Crystal & Symmetry & Case & experiment & Functional & Remark & Result \\
\hline
Ba2SiS4 & #11 & p-type conduction & - & HSE06 + SOC & - & Seebeck coefficient at 300 K (doping 1e+18 per cm³) 613 μV/K; Seebeck coefficient at 300 K (doping 1e+19 per cm³) 416 μV/K; Seebeck coefficient at 300 K (doping 1e+20 per cm³) 222 μV/K; Seebeck coefficient at 300 K (doping 1e+21 per cm³) 58 μV/K \\
inverse spinel CuFe2O4 & #74 & - & CuFe2O4 (I41/amd): highest zone-centre phonon 696 cm⁻¹ (powder, nanostructure, Raman spectroscopy at room temperature) & r2SCAN+U & without LO-TO splitting & top optical phonon 698 cm-1 \\
Rh2UO6 & P42/mnm & holes & - & r2SCAN + SOC & The undoped crystal's own electrons and holes change the coefficient by 10 μV/K or more up to 10¹⁹ per cm³ at 600 K and up to 10²⁰ at 900 K, and the second set's often at heavier doping and lower temperature too. Those values hang on the gap, and on giving electrons and holes the same relaxation time. r2SCAN usually makes a gap too narrow. HSE06 gives these bands a gap of 1.95 eV & Seebeck coefficient at 900 K (doping 1e+18 per cm³) 337 μV/K; Seebeck coefficient at 900 K (doping 1e+19 per cm³) 337 μV/K; Seebeck coefficient at 900 K (doping 1e+20 per cm³) 331 μV/K; Seebeck coefficient at 900 K (doping 1e+21 per cm³) 219 μV/K \\
CaB2S4 & #66 & - & - & r2SCAN & - & rms displacement at 298 K (Ca, a) 0.116 Å; rms displacement at 298 K (Ca, b) 0.098 Å; rms displacement at 298 K (Ca, c) 0.097 Å; rms displacement at 298 K (B, a) 0.075 Å; rms displacement at 298 K (B, b) 0.091 Å; rms displacement at 298 K (B, c) 0.091 Å \\
1T-ZrS2 & - & - & electronic permittivity 9.23 (in the basal plane, infrared reflectivity), refractive index 3.14 (in the basal plane) & HSE06 & - & electronic permittivity 7.35; refractive index 2.71; birefringence 0.751; reflectance below the gap 0.212; electronic polarisability 11.1 Å³ per formula unit \\
Ca3Ta2O8 & I41/a & - & - & r2SCAN & - & rms displacement at 298 K (Ca, c) 0.088 Å; rms displacement at 298 K (Ca, perpendicular to c) 0.081 Å; rms displacement at 298 K (Ta, c) 0.059 Å; rms displacement at 298 K (Ta, perpendicular to c) 0.061 Å; rms displacement at 298 K (O, c) 0.086 Å; rms displacement at 298 K (O, perpendicular to c) 0.086 Å \\
GeTe2 & I-42d & - & - & r2SCAN and r2SCAN+rVV10 & signs depend on the cell's orientation & ions' part of the Pockels coefficient (r41) -6.26 pm/V; ions' part of the Pockels coefficient (r63) -0.30 pm/V \\
Sn3GeO5 & #4 & electron transport & - & HSE06 + SOC & - & highest power factor over relaxation time (300 K) 8.1 ×10¹⁰ W/(m K² s); highest power factor over relaxation time (600 K) 24 ×10¹⁰ W/(m K² s); highest power factor over relaxation time (900 K) 41 ×10¹⁰ W/(m K² s) \\
Ba2Ge & #62 & p-type conduction & - & r2SCAN + SOC & The undoped crystal's own electrons and holes change the coefficient by 10 μV/K or more up to 10¹⁸ per cm³ at 300 K, up to 10¹⁹ at 600 K and up to 10²⁰ at 900 K, and the second set's often at heavier doping and lower temperature too. Those values, of which some even have their sign reversed, hang on the gap, and on giving electrons and holes the same relaxation time. r2SCAN usually makes a gap too narrow. HSE06 gives these bands a gap of 0.33 eV & Seebeck coefficient at 300 K (doping 1e+18 per cm³) 368 μV/K; Seebeck coefficient at 300 K (doping 1e+19 per cm³) 238 μV/K; Seebeck coefficient at 300 K (doping 1e+20 per cm³) 86 μV/K; Seebeck coefficient at 300 K (doping 1e+21 per cm³) 59 μV/K \\
low-temperature GeS2 & #43 & - & - & r2SCAN & signs depend on the cell's orientation & second-harmonic coefficient (d31) 13.6 pm/V; second-harmonic coefficient (d32) -7.74 pm/V; second-harmonic coefficient (d33) 7.58 pm/V \\
GaPOS3 & #1 & - & - & r2SCAN & - & strongest Raman line 291 cm-1; strongest Raman line percent of area 32; strongest Raman line efficiency 720 ×10⁻⁹ per cm per sr; total Raman efficiency 2200 ×10⁻⁹ per cm per sr; mean electronic permittivity 4.41 \\
Ag2CdSiTeSe3 & #8 & - & - & HSE06 + SOC & - & undoped Seebeck coefficient (900 K) -435 μV/K \\